Computed values

At the LDA level, the (311) facet of Cu3Au-type Ni$_3$In (slab thickness = 6.7 Å) shows a computed energy gap of 0.0 eV. In experiments on bulk Ni3In (P63/mmc), the band gap is 0 eV (a metal, no gap).

According to HSE06, the (100) facet of tetragonal TiCrN (titanium chromium nitride) [P4/nmm] (slab thickness = 4.4 Å) (remark: doubtful: the run may have ended in a false, metastable or unconverged electronic or spin state) has a magnetic moment per atom of 0.3 μB per atom.

According to r2SCAN, Mo incorporated on the Zr sublattice (site 2 of 2) in monoclinic Hf$_4$Zr$_3$N$_8$ (hafnium zirconium nitride) [C2/m] (1 out of 6) has a ΔE$_{sub}$ of 3.6 eV.

According to HSE06, LaRh4In6 [I-42m] (remark: doubtful: it includes the strain energy of another functional's geometry) has a formation energy of -0.6 eV/atom.

According to r2SCAN, tetragonal IrPd$_3$ intermetallic [I4/mmm] has a lattice parameter a of 3.906 Å and a c of 7.671 Å.

According to PBEsol, Ni incorporated on the vanadium sublattice in scheelite-type YVO$_4$ (10% Ni doping) (remark: doubtful: the cells may be in different spin or electronic states, so their differences needn't come from the stated change) has a total magnetization of the cell of 3 μB and a largest single-site spin moment (m$_{max}$) of 1.334 μB.

According to PBEsol+U, CaFeGaO4 [Cmcm] has a largest single-site spin moment (m$_{max}$) of 4.131 μB.

At the MS-PBEl level, the (100) facet of orthorhombic IrB$_2$ (iridium boride) [Pmmn] (slab thickness = 7.8 Å) shows an electron work function of 5.1 eV.

According to r2SCAN+D3(BJ), a neutral Mo vacancy (site 1 of 2) in NbMo2ReS8 [Pmm2] (24-atom cell, from the pure elements) has a defect formation energy of 5.7 eV.

According to PBEsol, the (100) surface of UCuPO [P4/nmm] (3.7 Å film) has a magnetic moment per atom of 0.5 μB per atom.

At the r2SCAN level, a neutral Fe monovacancy (site 1 of 4) in trigonal ScFe$_8$Al$_3$ intermetallic [P3m1] (36-atom host supercell) shows a density of states within about 0.4 eV of the Fermi energy of 0.669 states/eV per atom, a spin polarization near E$_F$ of -33.35 %, a total magnetization of the cell of 52.9 μB and a largest single-site spin moment (m$_{max}$) of 2.730 μB.

According to HISS, trigonal HgZnSeTe [P3m1] has a computed minimum direct band gap of 0.419 eV.